Calculated properties

crystal, space group, case, functional, remark, result, experiment
germanium (Ge), P4₃2₁2, ε_biax = +3% in the (001) plane, PBEsol, without LO-TO splitting, top optical phonon 265 cm⁻¹, unstrained Ge (Fd-3m): highest zone-centre phonon = 301 cm⁻¹ (Raman spectroscopy)
Pt₃Cu₂Ge, Cmmm, -, r2SCAN, -, energy of formation -0.28 eV per atom, -
2H-tantalum(IV) sulfide, -, ε_biax = -1.5% in the (0001) plane, LDA, -, volume 17.3 Å³ per atom, unstrained TaS2 (P63/mmc): volume = 19.18 Å³/atom (diffraction)
W6PbGe2P3, Cmm2, -, PET-OMAD-S (machine-learned potential), -, energy of formation 0.05 eV per atom, -
AlSiCN, P3m1, -2.4% uniaxial strain parallel to [11-20], LDA, -, calculated smallest direct gap 4.343 eV, -
BiGaF₆, R-3, ε_biax = -1% in the (11-20) plane, PET-OMAD-S (machine-learned potential), without LO-TO splitting, top optical phonon 573 cm⁻¹, -
V₃Ag₂, I4/mmm, -, vdW-DF3-opt1, -, energy of formation 0.13 eV per atom, -
stannite copper cadmium tin selenide, -, -, BLYP+D3, without LO-TO splitting, top optical phonon 231 cm⁻¹, -